DFT results

ordered Zr0.5Hf0.5O2 (R-3m); DFT-PBE; mean atomic volume 11.0 Å³/atom
AuNa2KO2 (Imm2); HSE06@PBE; theoretical minimum direct energy gap 1.815 eV
fluorite-type nickel disilicide; PET-OMat-S (machine-learned potential); mean atomic volume 13.3 Å³/atom [expt.: volume 13.17 Å³/atom (diffraction)]
Al4HfZrC5 (R3m), -0.75% biaxial strain in the (0001) plane; DFT-PBEsol; mean density of states in a window of roughly ±0.4 eV centred on E_F 0.168 states/eV per atom; strain-induced change in total energy 2.000 meV/atom; average in-plane stress (σ_xx + σ_yy)/2 (tensile > 0) -3.680 GPa